the ordered Hf0.5Ti0.5N(10-10) surface (#164) (10.7 Å film) was studied in MACE-MPA-0 (machine-learned potential), where its surface energy per unit area equals 1.60 J/m^2.

Within DFT-LDA, a (0001) thin film of NiPt2 (about 13 Å thick ({111} on the underlying cubic axes), with Pd for the outermost Pt) is found to have a DOS within ~0.2 eV of EF of 1.723 states/eV per atom, a spin polarization P close to the Fermi level of -59.15 % and a largest single-site spin moment (m_max) of 0.888 μB.

the BiCdS2Br(100) surface (#12) (6.6 Å film) was studied in r2SCAN meta-GGA, where its valence band maximum below the vacuum level equals 5.22 eV.

C substituting for N (site 2 of 3) in GaAl5N6 (P31m) (1 in 18) was studied in HSE06 hybrid DFT, where its computed maximum bandgap in the neighbourhood of the Fermi energy equals 4.031 eV, its computed electronic gap between occupied and empty levels equals 0.000 eV, its net spin magnetic moment per cell equals 1 μB and its largest single-site spin moment (m_max) equals 0.321 μB.

the In3NAs2(11-20) surface (#156) (6.0 Å film) was studied in r²SCAN+D3(BJ), where its computed band gap equals 0.59 eV.

Within DFT (PBE), the point defect Bi_{Cd} (site 2 of 2) in Cd2SeSO8 (#6) (1 in 4) (remark: doubtful) is found to have an energy of substitution of 1.19 eV.

NaBi4O6I (P6/mmm) was studied in DFT (PBEsol), where its lattice constant a equals 6.014 angstrom, its cell length c equals 9.521 angstrom, its density equals 6.023 g/cm3, its mean nearest-neighbour distance equals 2.349 angstrom and its average distance from Na to its 12 nearest neighbors equals 3.418 angstrom.

the chalcopyrite GaAgSe2(110) surface (#122) (8.6 Å film) was studied in HSE06@PBE, where its computed minimum direct band gap equals 2.214 eV. In the lab, bulk GaAgSe2 (chalcopyrite, I-42d) shows a band gap of 1.8 eV (298 K).

Within DFT (PBEsol), the ordered InAs0.8Sb0.2(11-20) surface (#160) (4.4 Å film) is found to have a mean nearest-neighbour distance of 2.612 angstrom, a slab thickness between the outermost nuclei of 3.197 angstrom and a separation of the closest pair of atoms of 2.587 angstrom.

Within r2SCAN meta-GGA, the TaSiAs(100) surface (#129) (7.0 Å film) is found to have a WF of 4.49 eV.

Within rev-vdW-DF2, rock-salt SnSe (#225) is found to have a formation enthalpy of -0.49 eV per atom. When SnSe (Pnma) is measured, the formation enthalpy is -89.96 kJ/mol.

Within DFT-LDA, Zr substituting for Sc in ScTe (P63/mmc) (6.25% Zr) is found to have a DOS within ~0.4 eV of EF of 0.590 states/eV per atom.

Within PBEsol+D3, the 3C-SiC(110) surface (#216) (15.4 Å film, hydrogen-capped) is found to have a valence band maximum below the vacuum level of 4.98 eV.

A free-standing 2D crystal of Sb2SeTe2 (#160) (2 layers) was studied in DFT-LDA, where its computed minimum direct band gap equals 0.364 eV. As measured, bulk Sb2SeTe2 (alloy, R-3m) has a band gap of 0.38 eV (4.2 K, infrared transmission).

the scheelite HfGeO4(001) surface (10.4 Å film) was studied in HSE06@PBE, where its computed minimum direct band gap equals 5.803 eV.

TaCu3Se2S2 (#35) was studied in DFT-LDA (remark: doubtful: it includes the strain energy of another functional's geometry), where its E_mix (ref. Cu3TaS4 and Cu3TaSe4, both P-43m) equals -5.296 meV/atom.

Within revPBE, Ga substituting for Si (site 3 of 7) in Si7CGe6 (Cm) (7.14% Ga) is found to have a DOS within ~0.4 eV of EF of 0.132 states/eV per atom.

Hf substituting for W in WMoGe2Si2 (Amm2) (16.7% Hf) was studied in DFT (PBEsol), where its DOS within ~0.4 eV of EF equals 0.246 states/eV per atom.

Within DFT (PBEsol), the neutral point defect Ga_{As} in zinc-blende GaAs (32-atom cell) (remark: doubtful: the moment doesn't fit the electron count, so bands are partly filled on this k-mesh) is found to have a net spin magnetic moment per cell of 0.887 μB and a largest single-site spin moment (m_max) of 0.121 μB.

Within r2SCAN meta-GGA, the L12 Ir3Zr(111) surface (11.5 Å film) is found to have a DOS within ~0.2 eV of EF of 0.925 states/eV per atom.

Within DFT (PBE), the point defect Sb_{Ti} in Ti2ZrPb3O9 (#35) (1 in 4) is found to have a net spin magnetic moment per cell of 1 μB and a largest single-site spin moment (m_max) of 0.102 μB.

the MoPt2-type Ni2V(110) surface (10.3 Å film) was studied in PW91, where its DOS within ~0.2 eV of EF equals 0.983 states/eV per atom.

A (11-20) thin film of AuPd (about 8 Å thick, with Zn for the outermost Au) was studied in DFT (PBEsol) (remark: doubtful), where its z_max − z_min of the atomic positions equals 6.753 angstrom.

Within PET-OMat-S+D3(BJ) (machine-learned potential), a neutral Cu interstitial in Li16TaNbP8O (R3) (27-atom cell, from the pure elements) is found to have a defect formation energy of 0.09 eV.

Within PET-OMat-S (machine-learned potential), Hg4SeTe2S (Pm) is found to have an isotropic shear modulus μ (Hill approximation) of 13.29 GPa, a Young's modulus E in the Hill approximation of 35.64 GPa, a maximum phonon frequency at Γ (simulation cell) of 218.5 cm^-1, an E_mix (ref. Hg4SeTe3 and Hg4SeS3, both Pmm2) of 8.357 meV/atom, a Poisson's ratio νH in the Hill approximation of 0.341 and a polycrystalline P-wave velocity of 2.724 km s⁻¹.

the TaLaBa2O6(010) surface (#12) (12.1 Å film) was studied in DFT (PBE), where its surface energy per unit area equals 1.08 J/m^2.

the ordered Cd0.5Zn0.5O(11-20) surface (#160) (5.1 Å film) was studied in DFT (PBE), where its computed band gap equals 1.08 eV.

Within DFT (PBEsol), the (11-20) surface of CoCu (P-6m2) (7.4 Å film) is found to have a mean nearest-neighbour distance of 2.356 angstrom, a slab thickness between the outermost nuclei of 6.127 angstrom and a separation of the closest pair of atoms of 2.287 angstrom.

Within DFT-LDA, MgO (P42/mnm) is found to have a lattice constant a of 5.444 angstrom, a cell length c of 3.245 angstrom, a density of 2.784 g/cm3, a mean nearest-neighbour distance of 1.935 angstrom and an average distance from O to its 4 nearest neighbors of 1.956 angstrom. Experimentally, MgO (periclase, Fm-3m) has a density of 3.6 g/cm³ (specific gravity).

Within optB88-vdW, a neutral Pt vacancy in MgPtO2 (R-3m) (28-atom cell, from the pure elements) (remark: doubtful: it includes the strain energy of another functional's geometry) is found to have a defect formation energy of 4.50 eV.

the PtPd5Ge3(010) surface (#38) (5.8 Å film) was studied in PET-OMAD-S (machine-learned potential), where its surface energy per unit area equals 1.48 J/m^2.

A free-standing 2D crystal of ordered HfSSe0.5Te0.5 (#6) (1 layer) was studied in r2SCAN meta-GGA (remark: doubtful: it includes the strain energy of another functional's geometry), where its formation enthalpy equals -1.53 eV per atom.